Computed values

At the r2SCAN level, Ba2TiZrO6 (No. 123) (keeping the Ba2HfZrO6 lattice) shows a calculated direct gap E_g,dir of 2.288 eV.
At the LDA level, BaSr2Ti3O9 (No. 164) (+1% (0001) biaxial strain) shows a calculated direct gap E_g,dir of 1.932 eV.
According to MACE-MPA-0 (machine-learned potential), LaYRu6Sn4 (No. 191) (remark: without LO-TO splitting) has a top zone-centre optical mode of 255 1/cm.
At the r2SCAN level, ZrHfO4 (No. 166) shows a calculated bandgap of 4.06 eV.
At the WC level, Au2Ag (No. 194) shows a density of states within about 0.2 eV of the Fermi energy of 0.250 states/eV per atom.
According to LDA, WMo5 (No. 123) (-1.6% [001] uniaxial strain) has a density of states within about 0.2 eV of the Fermi energy of 0.571 states/eV per atom, a strain energy per atom of 5.330 meV per atom and a stress along the uniaxial loading direction (positive for tension) of -7.084 GPa.
According to PBE, TaMoCN (No. 156) ([0001], [1-100] shear strain component = +2.4%) has a density of states within about 0.2 eV of the Fermi energy of 0.276 states/eV per atom, an avg. Fermi velocity v_F of 3.492 10⁵ m/s, a strain energy per atom of 4.781 meV per atom and a σ_shear of 5.928 GPa.
According to HSE06@PBE, Rb2Se5 (P212121) has a calculated direct gap E_g,dir of 1.875 eV.
At the GW (G0W0 from PBE) level, Li2PbTeO6 (No. 146) shows a calculated direct gap E_g,dir of 2.043 eV.
At the PBEsol level, La2Co3 (No. 64) ((001) biaxial strain, ε_∥ = +2%, ε_⊥ = 0) shows a mean nearest-neighbor separation of 2.614 angstrom, a shortest La–neighbor distance in the first coordination shell of 2.930 angstrom and a longest La bond length in the first coordination shell of 3.672 angstrom.
In the lab, LiCoO2 (R-3m) shows a volume of 8.04 Å³/atom (298 K, diffraction). At the revPBE level, layered LiCoO2 (No. 166) shows an average volume per atom of 8.4 Å3/atom.
According to PBE+D3(BJ), PbSnAs2 (No. 160) has an average volume per atom of 33.7 Å3/atom.
According to SevenNet-0 (machine-learned potential), Ca2ZrRuO6 (No. 225) has an average volume per atom of 13.2 Å3/atom.
According to PBE, defect stannite ZnGa2Se4 has a hole eff. mass (directional harmonic avg.) of 0.277 m_e.
According to GFN1-xTB (tight binding), Ga3P2As (P-4m2) (+1.5% uniaxial strain along [100]) has a strain energy per atom of 1.468 meV per atom and a stress along the uniaxial loading direction (positive for tension) of 1.355 GPa.
According to PBEsol, a 2D sheet of AlBAs2 has an electron affinity of 3.72 eV.
According to PBE, TiMoS5 (No. 31) (2 GPa) has an average volume per atom of 21.4 Å3/atom.
Measurements on CuCr2Se4 (Fd-3m) find a net moment of 0.719 μB/atom (give or take 0.13, at 4.2 K, by magnetisation measurement). At the PBE level, spinel CuCr2Se4 shows a net magnetization of 0.74 μ_B/atom.
At the PBEsol+D3 level, Mg4Zn3O7 (No. 160) shows a m_e* of 0.30 m_e.
According to HSE06, Sn3Si5 (No. 215) (2 GPa) has a calculated bandgap of 1.09 eV.
According to SevenNet-0 (machine-learned potential), HfRhGe (No. 189) (-1% (0001) biaxial strain) has an average volume per atom of 16.6 Å3/atom.
When Ga2O3 (C2/m) is measured, the volume is 10.44 Å³/atom (273 K, diffraction). At the PET-OMAD-S (machine-learned potential) level, bixbyite Ga2O3 shows an average volume per atom of 10.0 Å3/atom.
According to PBEsol, CrTaC2 (No. 123) has a lattice parameter a of 3.055 angstrom, a length of lattice vector c of 4.294 angstrom, a D_calc of 10.65 g/cc and a mean nearest-neighbor separation of 2.147 angstrom.
At the PBE+D3(BJ) level, InGaSSe (No. 187) shows a calculated bandgap of 0.60 eV.